First-principles data

[SOGGA] BaAg2 [P6/mmm]: V/N = 28 Å³ per atom [experimental value: BaAg2 (Imma): volume = 27.99 Å³/atom (293 K, diffraction)]
[PET-OMat-S (machine-learned potential)] HfNb2N [P4/nmm, #129]: V/N = 15 Å³ per atom
[DFT-HSE06] Ti3Fe2In [P4/mmm]: V/N = 15 Å³ per atom
[PET-OMat-S (machine-learned potential)] CsRbH2S2 [Pm], +0.75% biaxial strain in the (100) plane: V/N = 30 Å³ per atom
[DFT-HSE06] Rb3LaCl6 [R-3, #148]: V/N = 39 Å³ per atom
[DFT-r2SCAN] LiYPdPb [F-43m, #216]: V/N = 20 Å³ per atom
[MACE-MPA-0 (machine-learned potential)] CsK3Au2Bi2 [Pm, #6] (remark: doubtful: it relaxed to a cell whose proportions differ from the given one's by over 8%): V/N = 39 Å³ per atom
[DFT-r2SCAN] Te [Pm-3m], at 4.5 GPa: V/N = 30 Å³ per atom [experimental value: Te (P3221) at ambient pressure: volume = 33.77 Å³/atom (diffraction)]
[DFT-HSE06] Ag2ScPd2 [C2/m]: V/N = 17 Å³ per atom
[DFT-r2SCAN] CdZn3S4 [Amm2, #38], -0.8% biaxial strain in the (001) plane: V/N = 21 Å³ per atom
[PBEsol+D3(BJ)] Li4H2O2BrCl [Pm, #6]: V/N = 11 Å³ per atom
[DFT (LDA)] barium stannate (BaSnO3) [R-3c, #167] (remark: doubtful): V/N = 14 Å³ per atom [experimental value: BaSnO3 (Pm-3m): volume = 13.87 Å³/atom (diffraction)]
[vdW-DF2] Li4ZnN2 [R-3m, #166]: V/N = 11 Å³ per atom
[HSE06+D3(BJ)] TaNbAgCl12 [P1, #1]: V/N = 25 Å³ per atom
[MS-B86bl] Zr2CrAu [Fm-3m, #225] (remark: doubtful: a missing or small moment may come from starting with too little spin, or none): V/N = 18 Å³ per atom
[DFT-r2SCAN] CsCuC2 [P4/mmm, #123]: V/N = 28 Å³ per atom